Q: What does HSE06+D3 give for cubic boron monoarsenide (space group F-43m, #216)?
A: The a-axis lattice constant is 4.724 Å.
When it is measured, a = 4.777 Å (cubic, 298 K).

Task: estimate the vdW-DF3-opt2 result for Na2Ti2As2O (space group I4/mmm, #139).
Answer: a-axis lattice constant 4.040 Å and c-axis lattice parameter 15.182 Å
Measurements on it find a = 4.081, c = 15.331 Å (anti-K2NiF4 type, 310 K, powder neutron diffraction).

Q: What does HSE06 hybrid DFT give for α-SnSe (space group Pnma)?
A: The ε(0) is 27.
As measured, it has a static permittivity of 45 (orthorhombic, distorted NaCl).

Task: estimate the BEEF-vdW result for CsSnI3 (space group Pnma) (remark: it relaxed far from the starting structure).
Answer: E_f -1.0 eV atom⁻¹

Q: What does revPBE give for iron dibromide (space group P-3m1, #164) (remark: it relaxed far from the starting structure)?
A: The atomic volume is 36 A^3/atom.
In experiments on FeBr2 (P-3m1), the volume is 25.63 Å³/atom (293 K, diffraction).

Q: What does rVV10 give for Ti5Ge3 (space group P63/mcm)?
A: The spin magnetic moment μS on the titanium atom is 0.00 Bohr magnetons.

Q: What does G₀W₀@HSE06 give for Nd3Ga3Ge2O10S3 (space group P-62c) (on the r2SCAN structure) (remark: 4f levels left out)?
A: The calculated Eg is 5.7 eV.

Q: What does r2SCANh give for zircon-type lutetium(III) phosphate (space group I41/amd, #141)?
A: The elastic modulus C33 is 406 GPa, the elastic modulus C44 is 87.9 GPa and the elastic modulus C66 is 24.1 GPa.
As measured, it has a C33 of 382 GPa (Brillouin scattering), a C44 of 84.6 GPa (Brillouin scattering) and a C66 of 21.7 GPa (Brillouin scattering).

Q: What does BLYP give for LaVO4 (space group P21/c)?
A: The atomic volume is 15 A^3/atom.
In experiments on it, the volume is 13.91 Å³/atom (diffraction).

Task: estimate the AM05 result for lutetium nickel borocarbide (space group I4/mmm, #139).
Answer: a-axis lattice constant 3.429 Å and c-axis lattice parameter 10.455 Å
As measured, LuNi2B2C (I4/mmm) has a = 3.464, c = 10.631 Å (diffraction).

Task: estimate the r2SCANh result for C15 HfV2 (space group Fd-3m, #227).
Answer: elastic modulus C33 214 GPa, elastic modulus C44 50.1 GPa and elastic modulus C66 78.6 GPa
When it is measured, the C44 is 17 GPa (200 K, sound velocity).

Task: estimate the rVV10 result for cadmium telluromolybdate (space group P-421m, #113).
Answer: atomic volume 14 A^3/atom
As measured, CdMoTeO6 (P-421m) has a volume of 14.07 Å³/atom (293 K, diffraction).

Task: estimate the B3LYP result for Cs2HgSn3S8 (space group P212121, #19) (remark: it relaxed far from the starting structure).
Answer: a-axis lattice constant 7.996 Å, b-axis lattice constant 14.109 Å and c-axis lattice parameter 18.588 Å
As measured, it has a = 7.667, b = 12.341, c = 17.901 Å (293 K, diffraction, on the paper's own axes).

Q: What does DFT (PBEsol) give for orthorhombic diantimony triselenide (space group Pnma, #62) (structure from r2SCAN with the rVV10 vdW correction) (remark: on the structure from r²SCAN+rVV10, of the electrons alone, at long wavelengths)?
A: The refractive index n is 4.24 and the optical birefringence is 1.19.
In experiments on Sb2Se3 (Pnma), the refractive index is 4.939 (at 800 nm, crystalline state, ellipsometry).

Task: estimate the revPBE+D3 result for L21 Cu2NiSn.
Answer: magnetic moment per atom 0.0 Bohr magnetons per atom

Q: What does vdW-DF2 give for Heusler Ni2MnSn (space group Fm-3m, #225)?
A: The E_f is 0.0 eV atom⁻¹.
Experiment gives Ni2MnSn (Fm-3m) a formation enthalpy of -118.8 kJ/mol (298 K, direct reaction calorimetry).